{"compound": "GdCuO2", "space_group": "R-3m", "method": "DFT-r2SCAN", "formation energy [eV/atom]": -2.50}
{"compound": "GeMoO5", "space_group": "P4/nmm", "method": "r2SCAN+rVV10", "formation energy [eV/atom]": -1.88}
{"compound": "Ti5Te6", "space_group": "C2/c, #15", "method": "r2SCAN+rVV10", "formation energy [eV/atom]": -0.83}
{"compound": "HgAuSr2GeAs", "space_group": "Pmma, #51", "method": "r2SCAN+rVV10", "formation energy [eV/atom]": -0.82}
{"compound": "LaSbTe3", "space_group": "P2/c, #13", "method": "r2SCAN+rVV10", "formation energy [eV/atom]": -1.00}
{"compound": "La2MgPtSe5", "space_group": "Cc", "method": "r2SCAN+rVV10", "formation energy [eV/atom]": -1.67}
{"compound": "Ta2NO7", "space_group": "Pm, #6", "method": "r2SCAN+rVV10", "formation energy [eV/atom]": -2.06}
{"compound": "SnSc2SiSe6", "space_group": "P-1, #2", "method": "r2SCAN+rVV10", "formation energy [eV/atom]": -1.21}
{"compound": "Cu2RuCa3", "space_group": "Cmcm, #63", "system": "nonmagnetic calculation", "method": "DFT-r2SCAN", "formation energy [eV/atom]": -0.01}
{"compound": "VGaFe2O6", "space_group": "R3, #146", "method": "DFT-HSE06", "formation energy [eV/atom]": -2.03}
{"compound": "MnRu2Se5", "space_group": "Cmc21", "method": "r2SCAN+rVV10", "formation energy [eV/atom]": -0.59}
{"compound": "MnBa2O3", "space_group": "C2/c, #15", "method": "r2SCAN+U", "formation energy [eV/atom]": -2.60}
{"compound": "WLaSr3N5", "space_group": "P21, #4", "method": "DFT-r2SCAN", "formation energy [eV/atom]": -1.02}
{"compound": "MnCoGa2", "space_group": "P4/mmm", "method": "DFT-r2SCAN", "formation energy [eV/atom]": -0.19}
{"compound": "SiTe3", "space_group": "P21/c, #14", "method": "r2SCAN+rVV10", "formation energy [eV/atom]": -0.04}
{"compound": "Ga2NbO5", "space_group": "Pna21", "method": "DFT-r2SCAN", "formation energy [eV/atom]": -2.34}
{"compound": "Sb2Po2Te", "space_group": "R-3m, #166", "method": "r2SCAN+rVV10", "formation energy [eV/atom]": -0.09}
{"compound": "WGe", "space_group": "P4/nmm, #129", "method": "DFT-r2SCAN", "formation energy [eV/atom]": 0.11}
{"compound": "SiSb4", "space_group": "I41/a, #88", "method": "r2SCAN+rVV10", "formation energy [eV/atom]": 0.37}
{"compound": "PdC", "space_group": "P21/m", "method": "r2SCAN+rVV10", "formation energy [eV/atom]": 0.09}
{"compound": "BaCo2SnN2", "space_group": "Pmmm", "method": "DFT-r2SCAN", "formation energy [eV/atom]": -0.06}
{"compound": "TiHfSe3", "space_group": "P-1, #2", "method": "r2SCAN+rVV10", "formation energy [eV/atom]": -1.45}
{"compound": "Cu2PF", "space_group": "P1", "method": "r2SCAN+rVV10", "formation energy [eV/atom]": -0.85}
{"compound": "zinc telluride (ZnTe)", "space_group": "R3m, #160", "method": "HSE06+D3", "formation energy [eV/atom]": -0.53, "expt.": "ZnTe (F-43m): formation enthalpy -119 kJ/mol (at 298 K)"}